crystal & space group & system & lab value & functional & remark & result \\
\hline
NbTaCs$_{2}$O$_{6}$ & Fm$\bar{3}$m & - & - & PBEsol & - & theoretical minimum direct band gap 1.523 eV \\
β-Y$_{2}$Si$_{2}$O$_{7}$ & - & +1.12% shear strain between [010] and [100] & - & r2SCAN & doubtful: the differences between the cells may be largely numerical noise or rounding & directional harmonic mean hole mass ⟨1/m$_{h}$*⟩⁻¹ 2.696 m0 \\
ordered W$_{0.5}$Mo$_{0.5}$Ni & No. 25 & - & - & PBEsol & - & longest W–X distance (X = first-shell neighbor) 2.717 angstrom \\
copper zinc oxide CuZn$_{2}$O$_{3}$ & No. 156 & P3m1 order with 17% unlike pairs & - & SevenNet-0 (machine-learned potential) & - & volume per atom 12.1 A^3/atom \\
chromium nickel selenide CrNiSe$_{2}$ & No. 164 & - & - & PBEsol & - & average DOS within approximately ±0.2 eV of the Fermi level 0.627 states/eV per atom; avg. Fermi velocity v$_{F}$ 3.324 10⁵ m/s; near-E$_{F}$ spin polarization 53.01 %; maximum spin magnetic moment on a single atom 2.723 Bohr magnetons \\
galena (PbS) & Fm-3m & - & highest zone-centre phonon 65.04 cm⁻¹ (300 K, zone-centre TO phonon) & PBEsol & doubtful; without LO-TO splitting & top zone-centre optical mode 62 cm-1 \\
HgSr$_{2}$B$_{2}$O$_{6}$ & No. 166 & -3% biaxial strain in the (0001) plane, other dimensions held & - & HSE06@PBE & - & theoretical band gap 3.19 eV \\
L12 Au$_{3}$Ni & - & - & - & RPBE & - & enthalpy of formation 0.10 eV per atom \\
zinc-blende BP & F-43m & - & band gap 2.0 eV (adamantine, 300 K) & PBEsol & - & theoretical band gap 1.12 eV \\
ordered MoS$_{0.25}$Se$_{1.25}$Te$_{0.5}$ & No. 6 & -2.25% uniaxial strain along [010] & - & revTPSS & - & directional harmonic mean hole mass ⟨1/m$_{h}$*⟩⁻¹ 1.310 m0 \\
FeCu & R-3m & - & - & PET-OMat-S (machine-learned potential) & - & bulk modulus B$_{0}$ 122 GPa \\
tin sulfide SnS & No. 62 & - & a = 11.4, b = 4.091, c = 4.21 Å (diffraction, on the paper's own axes), density 5.197 g/cm³ (herzenbergite, GeS type, 298 K, X-ray diffraction) & PBEsol & - & lattice constant a 11.14 angstrom; unit cell dimension b 3.989 angstrom; c 4.228 angstrom; density 5.332 g/cm^3; mean nearest-neighbour (NN) spacing 2.625 angstrom; distance from tin to the closest atom in its first coordination shell 2.625 angstrom \\
monoclinic WO$_{3}$ & No. 14 & +2% uniaxial strain along [010] & WO3 (monoclinic, P21/c): a = 7.297, b = 7.528, c = 7.68 Å (powder, P21/n setting, XRD Rietveld refinement, on the paper's own axes); unstrained WO3 (P21/c): density 7.16 g/cm³ (crystalline, approximate) & PBEsol & - & lattice constant a 7.622 angstrom; unit cell dimension b 7.648 angstrom; c 7.657 angstrom; density 6.900 g/cm^3; mean nearest-neighbour (NN) spacing 1.811 angstrom; distance from tungsten to the closest atom in its first coordination shell 1.806 angstrom \\
Ta2CN & Imm2 & Imm2 order with 75% unlike pairs & - & PBE & - & average DOS within approximately ±0.4 eV of the Fermi level 0.484 states/eV per atom \\
hafnium zirconium tin selenide HfZr$_{2}$SnSe$_{8}$ & No. 8 & - & - & PBE+D3(BJ) & - & theoretical band gap 0.00 eV \\
MgCu2-type Ni$_{2}$Sc & - & - & formation enthalpy -129 kJ/mol (powder, direct synthesis calorimetry) & PBE & - & enthalpy of formation -0.53 eV per atom \\